Simulation summary

DFT (LDA) gives B2 PdMn (-2% biaxial strain in the (110) plane) (remark: not the ground state) an electronic density of states near the Fermi level (within about 0.2 eV) of 0.708 states/eV per atom, a spin polarisation in the vicinity of the Fermi level of -55.88 %, a max. atomic spin moment ms of 3.650 μ_B and a mean in-plane stress σ∥ (positive = tensile) of -6.396 GPa. When unstrained PdMn (P4/mmm) is measured, the ordered moment is 4.4 μB (for Mn, neutron diffraction).
r2SCAN+rVV10 predicts that hexagonal Rh [No. 194] has a cell volume per atom of 13.6 Å³ per atom. Experimentally, Rh (Fm-3m) has a volume of 13.75 Å³/atom (diffraction).